Computed values

| formula | space group | case | functional | remark | theoretical bandgap energy [eV] | measured |
|---|---|---|---|---|---|---|
| TlSe-type TlInTe2 | I4/mcm | on the lattice of TlInSe2 | hybrid DFT (HSE06) | - | 0.39 | unstrained TlInTe2 (I4/mcm): band gap = 0.86 eV (indirect) |
| BaAlGeH | P3m1 | -1.6% uniaxial strain along [0001] | PBE0@PBE | doubtful: the step to a band edge, which was taken from another method's bands, may not hold here | 1.60 | - |
| zinc-blende CdS | F-43m | - | MS2 | - | 1.49 | band gap = 2.4 eV (sphalerite) |
| AuCu3-type ScIn3 | - | - | DFT (r2SCAN) | - | 0.00 | - |
| nickel monoaluminide (NiAl) | P-6m2 | same cell size and shape as TiAl | DFT (PBEsol) | - | 0.00 | unstrained NiAl (CsCl structure, Pm-3m): band gap = 0 eV (metallic, no gap) |
| pyrite-type ruthenium diselenide | - | at p = 1.5 GPa | DFT (PBEsol) | - | 0.15 | RuSe2 (Pa-3) at ambient pressure: band gap = 0.9 eV |
| cubic barium chloride | Fm-3m | - | GW (G₀W₀@PBE) | - | 7.79 | - |
| B3 beryllium telluride | - | - | PBE+SOC | - | 1.67 | band gap = 2.8 eV (zinc blende, 300 K, indirect, optical reflection) |
| magnesium oxide (MgO) | - | - | r2SCAN+D4 | - | 5.80 | band gap = 7.77 eV |
| Na2HgO2 | I4/mmm | - | PBE0@PBE | - | 3.87 | - |
| double perovskite barium indium niobate | - | - | HSEsol | - | 5.08 | - |
| GaBNP | P3m1 | - | HSE06@PBE | - | 1.36 | - |
| potassium lanthanum sulfide (KLaS2) | R-3m | - | GW (G₀W₀@PBEsol) | - | 4.02 | KLaS2 (R-3m): band gap = 3.82 eV (doped, band edge in photoluminescence excitation) |
| Al2BAs3 | P3m1 | +1.2% [1-100]/[0001] shear strain | DFT (PBEsol) | - | 0.38 | - |
| Al2NbRu3 | P4/mmm | - | DFT (PBEsol) | - | 0.00 | - |
| lanthanum aluminate (LaAlO3) | P-6m2 | - | HSE03 | - | 2.74 | LaAlO3 (perovskite): band gap = 5.6 eV (d-state bandgap) |
| B2NP | P3m1 | - | DFT (LDA) | - | 0.24 | - |
| Ga3P2Sb | I-4m2 | - | hybrid DFT (HSE06) | - | 1.28 | Ga3P2Sb (alloy, F-43m): band gap = 1.65 eV (film) |
| LiI | Fm-3m | +2% uniaxial strain along [001] | DFT (PBE) | - | 3.97 | unstrained LiI (Fm-3m): optical gap = 5.94 eV (lowest exciton peak) |
| Nowotny–Juza lithium zinc phosphide | - | - | rSCAN | - | 1.58 | band gap = 2.04 eV (direct) |
| RbLuS2 | R-3m | - | DFT (r2SCAN) | - | 2.67 | RbLuS2 (R-3m): band gap = 4.0 eV (doped, band edge in photoluminescence excitation) |
| B2NAs | P-4m2 | at 3 GPa | B3LYP | - | 1.55 | - |
| cubic Ca3PCl3 | - | (001) plane strained biaxially by +3%, remaining dimensions unchanged | DFT (LDA) | - | 1.65 | - |
| rhombohedral perovskite potassium niobate | - | at p = 2 GPa | WC | - | 2.05 | - |
| hexagonal lanthanum oxysulfide | P-3m1 | - | HSE06@PBE | - | 4.28 | - |
| AsAlNSb | R3m | - | DFT (PBEsol) | - | 0.00 | - |
| B1 potassium iodide | - | - | PBE0@PBE | - | 5.71 | band gap = 6.3 eV (rocksalt, 80 K, direct, Γ15(3/2)-Γ1 interband threshold, optical absorption) |
| tetragonal tin monophosphide | - | - | DFT (PBE) | - | 0.00 | - |
| K3OI | Pm-3m | - | PBEsol+D3(BJ) | - | 1.25 | - |
| SrCuP | P63/mmc | same cell size and shape as CaCuP | DFT (PBEsol) | - | 0.00 | - |
| boron nitride (BN) | Fmm2 | (010) plane strained biaxially by +1%, remaining dimensions unchanged | GW (G₀W₀@PBEsol) | - | 4.93 | unstrained BN (hexagonal, P63/mmc): band gap = 6.4 eV (approximate) |
| tetragonal platinum(II) sulfide | - | (001) plane strained biaxially by -3%, remaining dimensions unchanged | hybrid DFT (HSE06) | - | 1.54 | unstrained PtS (P42/mmc): band gap = 1.4 eV (powder, diffuse reflectance) |